Calculated properties

formula	space group	theory	m_spin(U) [μB]	measured
UAs2	P4/nmm	r²SCAN+D3	1.86	ordered moment = 1.61 μB (for U)
UN	Fm-3m	optB88-vdW	1.12	ordered moment = 0.75 μB (rocksalt, for U, neutron diffraction)
uranium ruthenium silicide (URu₂Si₂)	I4/mmm, No. 139	HSE06+D3	2.29	ordered moment = 0.03 μB (CeCu2Si2 type, for U)
tetragonal triuranium silicide	-	r²SCAN+D4	0.52	-
cubic uranium dioxide	-	AM05	1.65	ordered moment = 1.82 μB (for U, neutron diffraction)
USi3	Pm-3m	B3LYP	1.57	-
UB4	P4/mbm	PBE+D3	0.69	-
UAl3	Pm-3m	revPBE	2.10	-
UO	Fm-3m	RPBE	1.67	-
USi2	I41/amd	HSE	2.33	-
AlB2-type uranium diboride	-	rVV10	0.00	-